Computed values

At the PBE level, MgSe (space group P6₃mc) shows a static dielectric constant ε_0 of 7.
At the PBEsol level, ordered Hf₀.₂₅Zr₀.₅Ti₀.₂₅O₂ (space group C222) ([010], [100] shear strain component = +4.5%) shows a static dielectric constant ε_0 of 22.
According to PBEsol, ordered YSc₀.₅In₀.₅N₂ (space group R3m) (-3% (0001) biaxial strain) (remark: doubtful) has a static dielectric constant ε_0 of 51.
In the lab, unstrained Si2N2O (Cmc21) shows a static permittivity of 4.8 (ceramic, at 10 GHz). At the PBEsol level, sinoite (Si₂N₂O) (uniaxial strain ε = +1% along [001]) shows a static dielectric constant ε_0 of 6.
According to PBEsol, ordered Mg₀.₅Zn₀.₅O (space group Pm) ([001], [010] shear strain component = +0.75%) has a static dielectric constant ε_0 of 8.
When unstrained BaTiO3 (perovskite, P4mm) is measured, the static permittivity is 1700 (ceramic). According to PBEsol, tetragonal perovskite BaTiO₃ (lattice fixed to that of PbTiO₃) (remark: doubtful) has a static dielectric constant ε_0 of 61.
As measured, unstrained BaO2 (I4/mmm) has a static permittivity of 10.7 (298 K, at 2 MHz). At the PBE level, tetragonal BaO₂ (-2% (110) biaxial strain) shows a static dielectric constant ε_0 of 18.
According to PBEsol, ordered ZnTe₀.₇₅Se₀.₂₅ (space group P-43m) (remark: doubtful) has a static dielectric constant ε_0 of 12.
At the LDA level, ordered Cd₀.₇₅Zn₀.₂₅S (space group P-43m) (at a pressure of 3 GPa) (remark: doubtful) shows a static dielectric constant ε_0 of 9.
As measured, ScN (Fm-3m) has a static permittivity of 29.5 (film, spectroscopic ellipsometry). At the PBEsol level, layered hexagonal ScN (remark: doubtful) shows a static dielectric constant ε_0 of 35.
At the r2SCAN level, Al₃PAs₂ (space group I-4m2) (uniaxial strain ε = -2.25% along [100]) shows a static dielectric constant ε_0 of 10.
Measurements on unstrained GaN (wurtzite, P63mc) find a static permittivity of 10. At the PBE+D3(BJ) level, wurtzite GaN (space group P6₃mc) (uniaxial strain ε = -1.5% along [0001]) shows a static dielectric constant ε_0 of 10.
In experiments on unstrained SiO2 (amorphous, vitreous silica), the static permittivity is 3.8 (293 K). At the PBEsol level, orthorhombic tridymite (SiO₂) (space group C222₁) (+1.5% (001) biaxial strain) shows a static dielectric constant ε_0 of 4.
At the PBE level, matlockite PbFCl (-3% (001) biaxial strain) shows a static dielectric constant ε_0 of 36.
In experiments on PbTe (Fm-3m), the static permittivity is 428 (298 K). According to LDA, rock-salt PbTe (space group Fm-3m) (remark: doubtful) has a static dielectric constant ε_0 of 188.
At the r2SCAN+D4 level, cubic RbCdF₃ (space group Pm-3m) shows a static dielectric constant ε_0 of 12.
According to PBE, Y₂O₂Te (space group I4/mmm) has a static dielectric constant ε_0 of 27.
At the PBE level, ordered BeCdSe₀.₅Te₁.₅ (space group R3m) (remark: doubtful) shows a static dielectric constant ε_0 of 11.
According to LDA, Ca4P2O (space group I4/mmm) (remark: doubtful) has a static dielectric constant ε_0 of 28.
According to PBE+D3(BJ), Mo2Se3Te (space group P3m1) (+1.2% biaxial strain in the (0001) plane) (remark: doubtful) has a static dielectric constant ε_0 of 16.
According to PBEsol, NaInS2 (space group R-3m) (+1% biaxial strain in the (0001) plane) has a static dielectric constant ε_0 of 15.
According to PBEsol, Al₃SbAs₂ (space group P3m1) (remark: doubtful) has a static dielectric constant ε_0 of 13.
Experimentally, AlSb (F-43m) has a static permittivity of 12.04. At the PBEsol level, wurtzite AlSb (remark: doubtful) shows a static dielectric constant ε_0 of 13.
At the PBE level, BC₂N (space group Pmm2) (uniaxial strain ε = +1.5% along [010]) shows a static dielectric constant ε_0 of 7.